Calculated properties

- Sc<sub>2</sub>AlN<sub>3</sub> (space group I4/mmm, tetragonal), uniaxial strain ∥ [001]: +4.5%, transverse dimensions constant: TASK direction-averaged hole mass m<sub>h</sub> (harmonic mean) 0.360 m₀
- NaInO<sub>2</sub> (space group R-3m, rhombohedral), +1% strain applied along the [0001] axis: DFT (PBEsol) V/N 12.5 Å3/atom
- Pt<sub>2</sub>Ga<sub>3</sub> (space group P-3m1, trigonal), cell parameters taken from Ni<sub>2</sub>Ga<sub>3</sub>: DFT (PBEsol) (ρλ)_c 24.40 10⁻¹⁶ Ω m²
- ordered Zn<sub>0.75</sub>Hg<sub>0.25</sub>S (space group P-43m, cubic): DFT (PBEsol) B<sub>0</sub> 74 GPa
- CuAu-type In<sub>0.5</sub>Ga<sub>0.5</sub>P: DFT (PBEsol) B<sub>0</sub> 75 GPa
- NaAlSi (space group P4/nmm), -2% biaxial strain in the (001) plane: DFT (PBEsol) ε<sub>⊥</sub> (normal to the (001) plane) 1.174 %
- B2 ScPt (space group Pm-3m): DFT (PBE) V/N 18.0 Å3/atom; vs expt.: volume 17.48 Å³/atom (diffraction)
- NbC (space group P-6m2, hexagonal): vdW-DF-C09 electronic density of states near the Fermi level (within about 0.2 eV) 0.813 states/eV per atom, Fermi velocity averaged over the Fermi surface 3.705 10⁵ m/s
- ordered In<sub>0.5</sub>Ga<sub>0.5</sub>N (space group R-3m, rhombohedral), (0001) in-plane biaxial strain of -2%: PBE+D3 calculated minimum direct band gap 0.719 eV; vs expt.: In0.5Ga0.5N (alloy, wurtzite, P63mc): band gap 1.75 eV (film, 295 K, optical absorption)
- lime (CaO), pressure: 16 GPa: DFT (PBEsol) V/N 12.2 Å3/atom; vs expt.: CaO (Fm-3m) at ambient pressure: volume 13.95 Å³/atom (298 K, diffraction)
- chalcopyrite AgGaTe<sub>2</sub>: DFT (PBEsol) (remark: without LO-TO splitting) highest-frequency Γ mode without LO–TO splitting 201 cm-1
- breithauptite (NiSb) (space group P63/mmc), +3% uniaxial strain along [0001]: SevenNet-l3i5 (machine-learned potential) minimum optical phonon frequency ω<sub>min</sub> at the Γ point (imaginary modes negative) 111.0 cm-1